{"compound": "Zn2Pd3Nb", "space_group": "P4/mmm, No. 123", "method": "r2SCAN meta-GGA", "volume [Å³/atom]": 15}
{"compound": "Cu2ZrHf", "space_group": "P4mm, No. 99", "method": "optB88-vdW", "volume [Å³/atom]": 17}
{"compound": "V2CP2", "space_group": "C2/m, No. 12", "method": "r2SCAN+D3(BJ)", "volume [Å³/atom]": 11}
{"compound": "Al2In3N2P3", "space_group": "R3m, No. 160", "system": "+2.4% strain applied along the [1-100] axis", "method": "HSE06 hybrid DFT", "volume [Å³/atom]": 19}
{"compound": "Rb2KTcO4", "space_group": "I-4", "system": "at 10 GPa", "method": "DFT-LDA", "volume [Å³/atom]": 15}
{"compound": "Si3Ge7", "space_group": "R3m", "system": "-2% biaxial strain in the (0001) plane", "method": "DFT (PBEsol)", "volume [Å³/atom]": 21}
{"compound": "TiVCo2Sb2", "space_group": "P-4m2", "method": "BLYP", "volume [Å³/atom]": 18}
{"compound": "zircon scandium orthovanadate", "method": "PET-OMAD-S (machine-learned potential)", "volume [Å³/atom]": 12, "experimental value": "volume 11.79 Å³/atom (296 K, diffraction)"}
{"compound": "Mg2SiO4 (dimagnesium silicate)", "space_group": "P-3m1, No. 164", "method": "PET-OMAD-S (machine-learned potential)", "volume [Å³/atom]": 10, "experimental value": "Mg2SiO4 (Pnma): volume 10.34 Å³/atom (296 K, diffraction)"}
{"compound": "fluorite-type Sn2Pt", "space_group": "Fm-3m, No. 225", "method": "DFT (PBEsol)", "volume [Å³/atom]": 22, "experimental value": "volume 22.25 Å³/atom (diffraction)"}
{"compound": "Au5Pt", "space_group": "Cmmm, No. 65", "method": "r2SCAN+SOC", "volume [Å³/atom]": 17}
{"compound": "AlIn5Ag2", "space_group": "I4/mmm, No. 139", "method": "DFT (PBEsol)", "volume [Å³/atom]": 22}